Calculated properties

1. wurtzite ZnS, ε_[1-100] = +2.25%, uniaxial: r2SCAN volume 19.8 Å³/atom; vs lab value: unstrained ZnS (P63mc): volume = 19.81 Å³/atom (diffraction)
2. tetragonal CoFeCaSi₂ (space group I-4m2, no. 119): BEEF-vdW volume 15.2 Å³/atom